compound & symmetry & case & theory & remark & result & lab value \\
\hline
La3CuSnSe7 & P6_3 & - & PBEsol0 & - & theoretical lowest direct band-gap energy E_dir 3.049 eV & - \\
Ti2P2O9 & P2_1/c & uniaxial strain ε = -1.6% along [010] & DD-RSH-CAM & - & theoretical lowest direct band-gap energy E_dir 7.478 eV & - \\
Al4NP2As & P3m1 & - & PBE0 & - & theoretical lowest direct band-gap energy E_dir 1.242 eV & - \\
UPdAu4 & F-43m & - & r²SCAN & doubtful: the gap is so narrow that the bands may be crossed or inverted & theoretical lowest direct band-gap energy E_dir 0.095 eV & - \\
CF5NS2 & P-1 & - & r²SCAN & - & theoretical lowest direct band-gap energy E_dir 3.856 eV & - \\
YTa3O9 & Pnma & - & GGA-PBEsol & - & theoretical lowest direct band-gap energy E_dir 2.804 eV & - \\
InAlW2O8 & P-3m1 & - & HSE & - & theoretical lowest direct band-gap energy E_dir 5.340 eV; median energy of optical transitions 9.035 eV & - \\
C4H3F2N & Pbca & under an applied pressure of 2 GPa & DD-RSH-CAM & - & theoretical lowest direct band-gap energy E_dir 6.409 eV & - \\
ScNbO4 & Cmmm & - & DSH & - & theoretical lowest direct band-gap energy E_dir 4.435 eV & ScNbO4 (monoclinic wolframite-type, P2/c): band gap = 4.8 eV (powder, UV-vis diffuse reflectance) \\
Zn2In2S5 & R3m & -0.75% (11-20) biaxial strain & rev-vdW-DF2 & doubtful: the gap is so narrow that the bands may be crossed or inverted & theoretical lowest direct band-gap energy E_dir 0.076 eV & unstrained Zn2In2S5 (IIIa, R3m): band gap = 2.65 eV (77 K, direct, E perpendicular to c, reflection) \\
Ba2PbSn2O7 & I4/mmm & under an applied pressure of 10 GPa & HSE & - & theoretical lowest direct band-gap energy E_dir 4.883 eV & - \\
CoRh3As4P4 & P1 & - & HSE & - & theoretical lowest direct band-gap energy E_dir 0.895 eV & - \\
C2As2F12N2Te4 & P21/c & - & HSE06+D3(BJ) & - & theoretical lowest direct band-gap energy E_dir 2.160 eV & - \\
Cs2PbTe2 & Ibam & - & rMS-RPBEl & - & theoretical lowest direct band-gap energy E_dir 1.836 eV & - \\
CB4Cl6O & R3m & at 0.5 GPa & HSE06+D3 & - & theoretical lowest direct band-gap energy E_dir 5.452 eV & - \\
HgInTeI & P3m1 & +1.6% (0001) biaxial strain & HSE06+D3 & - & theoretical lowest direct band-gap energy E_dir 1.117 eV; harmonic average of the effective mass of holes over crystal directions 0.327 m0; total energy per atom referenced to zero strain 2.790 meV atom⁻¹; average in-plane stress (σ_xx + σ_yy)/2 (tensile > 0) 0.747 GPa & - \\
NaPb2GaO4 & I-42m & lattice fixed to that of NaCd2GaO4 & HSE12 & - & theoretical lowest direct band-gap energy E_dir 2.297 eV & - \\
InS & Pnnm & +2.25% shear strain between [010] and [100] & r²SCANh & - & theoretical lowest direct band-gap energy E_dir 2.660 eV; median energy of optical transitions 5.293 eV & unstrained InS (orthorhombic, Pnnm): smallest direct gap = 2.58 eV (single crystal, 10 K, optical absorption) \\
La2SiO5 & C2/c & +3% (001) biaxial strain & GGA-PBEsol & - & theoretical lowest direct band-gap energy E_dir 4.046 eV & - \\
C5H10N2Te2 & C2/c & - & r²SCANh & - & theoretical lowest direct band-gap energy E_dir 2.276 eV & - \\
Ba4SrPbN2Bi2 & Cmmm & - & HSE12 & - & theoretical lowest direct band-gap energy E_dir 0.645 eV & - \\
C4H8N3O4P & P1 & - & HSE06+D3 & - & theoretical lowest direct band-gap energy E_dir 4.693 eV & - \\
18R-SnSe2 & R-3m & at 2 GPa & B3PW91 & - & theoretical lowest direct band-gap energy E_dir 1.863 eV & SnSe2 (phase not stated): smallest direct gap = 1.97 eV (single crystal, 77 K, allowed direct transitions, n-type, optical absorption) \\
Hg2TeS & P1 & uniaxial strain ε = +3.6% along [100] & r²SCAN & - & theoretical lowest direct band-gap energy E_dir 1.075 eV & - \\
tetradymite-type Sb2SeTe2 & R-3m & +1.8% shear strain between [1-100] and [0001] & r²SCAN+D3(BJ) & - & theoretical lowest direct band-gap energy E_dir 0.151 eV & unstrained Sb2SeTe2 (R-3m): band gap = 0.34 eV (296 K, optical transmission) \\
In6WO12 & R-3 & +1.5% (11-20) biaxial strain & CAM-B3LYP & - & theoretical lowest direct band-gap energy E_dir 6.701 eV & - \\
CdSn5O6 & - & sheet, biaxial in-plane strain ε = +0.8% & r²SCAN & - & theoretical lowest direct band-gap energy E_dir 1.833 eV & - \\
PbZn6S7 & R3m & on the lattice of CdZn6S7 & HSE & - & theoretical lowest direct band-gap energy E_dir 1.944 eV & - \\
InAl3AsSb3 & Amm2 & - & HSE & - & theoretical lowest direct band-gap energy E_dir 1.020 eV; median energy of optical transitions 4.246 eV & - \\
C16H10HgN4O2 & P-1 & - & r²SCAN+D4 & - & theoretical lowest direct band-gap energy E_dir 2.080 eV & - \\
calcite-type InBO3 & R-3c & +1% uniaxial strain along [1-100] & HSE06@PBE & - & theoretical lowest direct band-gap energy E_dir 5.063 eV & - \\
matlockite-type BiOBr & - & -4.5% biaxial strain parallel to (001), zero out-of-plane strain & HSE06+D3 & - & theoretical lowest direct band-gap energy E_dir 3.986 eV; median energy of optical transitions 7.107 eV; total energy per atom referenced to zero strain 53.40 meV atom⁻¹; average in-plane stress (σ_xx + σ_yy)/2 (tensile > 0) -9.541 GPa & unstrained BiOBr (P4/nmm): smallest direct gap = 3.0 eV (293 K, optical absorption) \\